DFT-r2SCAN gives Cd2FeGe2O7 in P-421m a magnetization M of 0.4 Bohr magnetons per atom.

MEAM (force field) gives B2 AlPd in Pm-3m (+0.8% uniaxial strain along [110]) a ΔE vs. the undeformed cell of 0.315 meV per atom and a longitudinal stress in uniaxial tension (+) or compression (−) of 0.960 GPa.

DFT-r2SCAN gives anhydrite (CaSO4) in Cmcm a longest S bond length in the first coordination shell of 1.475 Å.

PET-OMAD-S (machine-learned potential) predicts that ZnB12C2 in R-3m (remark: without LO-TO splitting) has an ω_max(Γ) of 1090 cm^-1.

PET-OMat-S (machine-learned potential) gives CaLi2 in I4/mmm (remark: without LO-TO splitting) an ω_max(Γ) of 307 cm^-1.

DFT (LDA) gives YScNi2Ga10 in Pmmm (applied [100]–[001] shear of +3%) a density of states within about 0.4 eV of the Fermi energy of 0.358 states/eV per atom, a ΔE vs. the undeformed cell of 1.808 meV per atom and a shearing stress of 1.403 GPa.

PET-OMat-S (machine-learned potential) predicts that TaTiN2 in Imm2 (under biaxial strain of +1% in the (010) plane) has a ΔE vs. the undeformed cell of 4.259 meV per atom and a ⟨σ∥⟩ (tension positive) of 6.419 GPa.

r2SCAN+rVV10 gives 1T-NbTe2 in P-3m1 an average volume per atom of 27 A^3/atom. When NbTe2 (C2/m) is measured, the volume is 26.20 Å³/atom (diffraction).

PBE0@PBE gives a sheet of Ge2SeTe (+2% uniaxial strain in its plane, at right angles to a shortest lattice vector, other dimensions held) an E_vac − E_VBM of 4.8 eV.

PET-OMAD-S (machine-learned potential) gives AuB3P3 in Pm an average volume per atom of 16 A^3/atom.

MACE-MPA-0 (machine-learned potential) predicts that YAu2Tl in Fm-3m has an average volume per atom of 22 A^3/atom.

MEAM (force field) predicts that NiAl2 in P-3m1 (biaxially strained by +1.5% in the (0001) plane, cell otherwise fixed) (remark: without LO-TO splitting) has an ω_max(Γ) of 314 cm^-1.

SevenNet-l3i5 (machine-learned potential) predicts that MoOSe in P213 has an average volume per atom of 16 A^3/atom.

DFT (LDA) predicts that manganese pyrophosphate in P21/c (under biaxial strain of -1.6% in the (001) plane) (remark: not the ground state) has a harmonic mean of the directional hole effective masses of 1.710 mₑ, a maximum spin magnetic moment on a single atom of 4.455 Bohr magnetons, a ΔE vs. the undeformed cell of 3.331 meV per atom and a ⟨σ∥⟩ (tension positive) of -2.872 GPa.

DFT (LDA) predicts that hexagonal InGaO3 in P63/mmc has a calculated smallest direct gap of 1.982 eV. Measurements on InGaO3 (β-Ga2O3 type, C2/m) find a band gap of 3.3 eV (approximate).

SevenNet-0 (machine-learned potential) gives ordered Sn0.5Ge0.5O2 in Cmmm (applied [010]–[001] shear of +2.25%) a ΔE vs. the undeformed cell of 1.182 meV per atom and a shearing stress of 1.510 GPa.

rVV10 gives CdI2-type magnesium iodide (under biaxial strain of -1.6% in the (0001) plane) a calculated smallest direct gap of 3.480 eV.

DFT-PBEsol gives ordered Cd0.5Zn0.5Se0.5Te0.5 in P3m1 (remark: without LO-TO splitting) an ω_max(Γ) of 206 cm^-1.

DFT-PBEsol gives K2MoAgBr6 in Fm-3m a magnetization M of 0.3 Bohr magnetons per atom.

DFT (LDA) gives Al3PAs2 in P3m1 a transverse elastic wave velocity in the polycrystal of 3.586 km/s and a Debye temperature from elastic wave velocities of 426.8 K.

PET-OMat-S (machine-learned potential) predicts that HfAg3 in P63/mmc has a shear modulus (VRH average) of 29.50 GPa, a Young's modulus E in the Hill approximation of 80.89 GPa, a stiffness matrix element C11 of 137.9 GPa, a stiffness matrix element C12 of 87.71 GPa, a stiffness matrix element C13 of 80.77 GPa and a stiffness matrix element C33 of 167.7 GPa.

RPBE predicts that ordered Ge0.5Si0.5S2 in I-4 (uniaxial strain ∥ [110]: +2.4%) has a ΔE vs. the undeformed cell of 0.723 meV per atom and a longitudinal stress in uniaxial tension (+) or compression (−) of 0.547 GPa.

DFT-r2SCAN gives ZrTa3Nb4N8 in P3m1 (+0.5% biaxial strain in the (0001) plane) a calculated band gap of 0.0 eV.

DFT-PBEsol predicts that Fe2Si3 in P-4c2 has a crystallographic density Dx of 5.584 g cm⁻³, a mean distance to the closest neighbouring atom of 2.198 Å, a lattice parameter along the a axis of 5.276 Å, a unit-cell edge length c of 8.373 Å and an average distance from the Fe site to its first coordination shell of 2.469 Å.